| formula | symmetry | observed | method | pressure coefficient dω/dp of the highest optical phonon [cm-1/GPa] | −d ln ω_max/d ln V | smallest Gruneisen parameter of phonon modes at 50 cm-1 and above | bulk modulus B [GPa] |
|---|---|---|---|---|---|---|---|
| Be2MgSe3 | Cc | - | r²SCAN | 9.8 | 1.29 | -0.6 | 67 |
| CuInCr4S8 | F-43m | - | r²SCAN | 6.4 | 1.46 | -0.1 | 92 |
| Cu2ZrP2 | P-3m1 | - | r²SCAN | 3.9 | 1.54 | 1.54 | 138 |
| Rh3P2 | P-4m2 | - | r²SCAN | 2.3 | 1.20 | 1.2 | 219 |
| DyPt3B | P4mm | - | r²SCAN | 5.4 | 1.72 | 1.7 | 198 |
| CsCl-type GaNi | - | - | r²SCAN | 3.0 | 2.47 | 2.47 | 177 |
| PdBaF4 | I4/mcm | - | r²SCAN | 7.0 | 0.85 | -3.9 | 62 |
| infinite-layer FeSrO2 | - | - | r2SCAN+U | 6.4 | 1.34 | 0.45 | 109 |
| BiAl2As | I-42d | - | r2SCAN+rVV10 | 6.6 | 1.11 | -1.3 | 60 |
| pyrochlore gadolinium zirconate | - | bulk modulus 156 GPa (powder) | r²SCAN | 4.5 | 1.03 | 0.8 | 177 |
| YTe2 | P4/nmm | - | r2SCAN+rVV10 | 4.0 | 1.52 | 1.0 | 65 |
| ordered Ga0.875Al0.125P | F-43m | - | r²SCAN | 6.8 | 1.37 | -1.0 | 88 |
| BiB2O4F | P32 | - | r²SCAN | 7.9 | 0.66 | -0.5 | 95 |
| FeO (iron(II) oxide) | C2/m | FeO (cubic wustite, Fm-3m): bulk modulus 155 GPa (single crystal, 298 K, adiabatic, nonstoichiometric Fe_xO, ultrasonic) | r2SCAN+U | 4.0 | 2.07 | 2.07 | 176 |
| CrCa3N3 | Cmcm | - | r²SCAN | 4.2 | 0.51 | 0.12 | 93 |
| GaRh5Mg2B2 | P4/mbm | - | r²SCAN | 4.1 | 1.50 | 1.0 | 198 |
| Hf3Te2 | I4/mmm | - | r2SCAN+rVV10 | 1.7 | 0.42 | -0.1 | 43 |
| Sr3SeS2 | P-3m1 | - | r2SCAN+rVV10 | 5.5 | 1.08 | 1.08 | 52 |
| AgNO2 (silver nitrite) | Imm2 | - | r2SCAN+rVV10 | 1.4 | 0.04 | -0.8 | 37 |
| ordered Ga0.5Al0.5Sb | I-42d | - | r2SCAN+rVV10 | 7.0 | 1.23 | -1.8 | 57 |
| CoCa6N5 | P63/mcm | - | r²SCAN | 7.2 | 0.85 | -0.1 | 83 |
| ordered GeTe0.5S0.5 | P21/m | - | r²SCAN | -2.4 | -0.15 | -4.2 | 18 |
| Ti2Zn2SrO7 | Imm2 | - | r²SCAN | 4.5 | 0.66 | 0.1 | 109 |
| niobium indium carbide MAX phase | - | - | r²SCAN | 4.0 | 1.08 | 1.08 | 169 |